At the HSE06 hybrid DFT level, trigonal In$_{5}$AlP$_{4}$As$_{2}$ (P3m1, No. 156) shows a calculated band gap of 1.10 eV.
At the r2SCAN meta-GGA level, aluminum arsenide (AlAs) shows a calculated band gap of 1.80 eV. Measurements on it find a band gap of 2.2 eV (zinc blende, 300 K).
At the r2SCAN meta-GGA level, tetragonal V-Co-Zn compound VCo$_{2}$Zn (P4/mmm, No. 123) (under +4.5% shear between [110] and [001]) shows a calculated band gap of 0.00 eV.
At the HSE12s+SOC level, trigonal SnPbGe$_{2}$Te$_{6}$ (P312, No. 149) (under biaxial strain of -1% in the (0001) plane) shows a calculated band gap of 0.00 eV.
At the HSE06 hybrid DFT level, La4Zn4As3P (Imm2) shows a calculated band gap of 0.00 eV.
According to DFT (PBEsol), tetragonal NaAgS (sodium silver sulfide) (P4/nmm, No. 129) has a calculated band gap of 0.24 eV.
According to HISS, monoclinic InGa$_{2}$BN$_{4}$ (Pm, No. 6) has a calculated band gap of 3.14 eV.
According to GLLB-SC, half-Heusler ZrRhSb (under biaxial strain of +1% in the (110) plane) has a calculated band gap of 1.32 eV.
According to AM05, trigonal SnV$_{3}$CGe$_{3}$ (P3m1, No. 156) (with the lattice vectors of SnSi$_{3}$CGe$_{3}$) has a calculated band gap of 0.00 eV.
According to HSE06 hybrid DFT, CaN2Sn (I-42d) has a calculated band gap of 2.39 eV. As measured, CaN2Sn (R-3m) has a band gap of 2.3 eV (UV-vis diffuse reflectance).
At the HSE06 hybrid DFT level, BeZn4S5 (I-4m2) shows a calculated band gap of 3.67 eV.
According to mTASK, tetragonal strontium peroxide (SrO$_{2}$) (I4/mmm, No. 139) has a calculated band gap of 5.10 eV.
At the HSEsol level, tetragonal Li-Ag-Al compound LiAgAl$_{2}$ (P4/mmm, No. 123) shows a calculated band gap of 0.00 eV.
At the rVV10 level, pyrite-type silica shows a calculated band gap of 3.92 eV. In the lab, SiO2 (phase not stated) shows a band gap of 9.0 eV (indirect).
According to rVV10, rhombohedral SrZnAsI (R-3m, No. 166) (remark: doubtful: the gap is so narrow that the bands may be crossed or inverted) has a calculated band gap of 0.14 eV.
According to vdW-DF-C09, monoclinic Na$_{3}$AlAsP (C2/m, No. 12) has a calculated band gap of 1.26 eV.
At the RS-DDH level, tetragonal K$_{2}$NaNbO$_{4}$ (potassium sodium niobium oxide) (I-4, No. 82) shows a calculated band gap of 7.23 eV.
At the LDA (VWN) level, trigonal zinc bromide (ZnBr$_{2}$) (P-3m1, No. 164) shows a calculated band gap of 2.92 eV.
At the DFT-LDA level, tetragonal Ni-Cu-In compound NiCuIn$_{4}$ (P4/mmm, No. 123) (at p = 6 GPa) shows a calculated band gap of 0.00 eV.
According to HSE06 hybrid DFT, tetragonal Hf-Ga-Bi compound Hf$_{2}$GaBi$_{3}$ (P-4m2, No. 115) (under biaxial strain of -3% in the (001) plane) has a calculated band gap of 0.00 eV.
At the B3PW91 level, orthorhombic carbon disulfide (CS$_{2}$) (Cmce, No. 64) shows a calculated band gap of 4.52 eV.
At the HSE06 hybrid DFT level, orthorhombic HfTaNbC$_{3}$ (hafnium tantalum niobium carbide) (Imm2, No. 44) (-0.5% strain applied along the [100] axis) shows a calculated band gap of 0.00 eV.
At the HSE03 level, rhombohedral Si$_{3}$C (R3m, No. 160) (at p = 5 GPa) shows a calculated band gap of 0.00 eV.
At the DFT-LDA level, CuZn2AlSe4 (I-42m) shows a calculated band gap of 0.82 eV.
According to DD-PBE0, RbK2ScCl6 (No. 148) (uniaxial [11-20] strain of +1.5%, laterally clamped) has a calculated band gap of 8.19 eV.
At the GW (G0W0@r2SCAN) level, orthorhombic MgHg$_{2}$Se$_{3}$ (magnesium mercury selenide) (Cmc2$_{1}$, No. 36) shows a calculated band gap of 1.06 eV.
At the PBEsol+DMFT level, tetragonal W-Co-Ga compound WCo$_{2}$Ga (P4/mmm, No. 123) shows a calculated band gap of 0.00 eV.
According to HSE06 hybrid DFT, rhombohedral In$_{5}$Al$_{3}$N$_{4}$Sb$_{4}$ (R3m, No. 160) has a calculated band gap of 0.00 eV.
At the MS2 level, Ta2MoPd (Fm-3m) shows a calculated band gap of 0.00 eV.
According to HISS, Ga7N2P4As (R3m) has a calculated band gap of 0.00 eV.
According to HSE06 hybrid DFT, monoclinic AuAlS$_{2}$ (gold aluminum sulfide) (P2/c, No. 13) has a calculated band gap of 1.32 eV.
According to HSE06 hybrid DFT, tetragonal Sr-Cu-In compound SrCu$_{2}$In$_{2}$ (I4/mmm, No. 139) (with the lattice vectors of SrIr$_{2}$In$_{2}$) has a calculated band gap of 0.00 eV.